## Bi$_{16}$O$_{48}$Sr$_7$Y [P$\bar{3}$1m]
DFT-HSE06 results
V/N: 15.7 Å³ per atom

## inverse spinel magnesium indium sulfide [Imma]
DFT-r2SCAN results
V/N: 22.2 Å³ per atom
measured: MgIn2S4 (Fd-3m): volume = 21.80 Å³/atom (diffraction)

## Y6Bi17PdO36 [P1]
DFT-r2SCAN results
V/N: 17.2 Å³ per atom

## CaSe$_2$Tl$_2$ [R$\bar{3}$m]
r2SCAN+rVV10 results
V/N: 29.6 Å³ per atom

## InOPr$_3$ [Pm$\bar{3}$m]
DFT-r2SCAN results
V/N: 25.3 Å³ per atom
measured: volume = 24.73 Å³/atom (120 K, diffraction)

## Al$_{72}$La$_{23}$Nb [P$\bar{6}$m2], no spin
DFT-r2SCAN results
V/N: 22.1 Å³ per atom

## Al$_2$C$_2$Nb$_3$Ti [P3m1]
DFT-r2SCAN results
V/N: 14.3 Å³ per atom

## BaGa$_2$Mg$_2$N$_4$ [P4/m]
r2SCAN+rVV10 results
V/N: 13.2 Å³ per atom

## TiZn4 [Imma]
r2SCAN+rVV10 results
V/N: 14.4 Å³ per atom

## G-phase Al$_{16}$Co$_7$Zr$_6$
DFT-r2SCAN results
V/N: 14.9 Å³ per atom

## Al$_2$Si$_2$Sr [P$\bar{3}$m1]
DFT-r2SCAN results
V/N: 22.6 Å³ per atom

## Ca$_2$O$_7$Si$_2$Zn [P$\bar{4}$2$_1$m]
DFT-r2SCAN results
V/N: 12.7 Å³ per atom
measured: volume = 12.80 Å³/atom (diffraction)

## NbSe$_5$ [C2/m]
rev-vdW-DF2 results
V/N: 22.5 Å³ per atom

## Ag$_2$HgSeSiTe$_3$ [Cm]
r2SCAN+rVV10 results
V/N: 29.3 Å³ per atom

## BBa$_3$O$_3$Sb [P6$_3$/mmc]
DFT-r2SCAN results
V/N: 24.8 Å³ per atom

## ZnMnCr4S8 [F-43m]
DFT-r2SCAN results
V/N: 18.1 Å³ per atom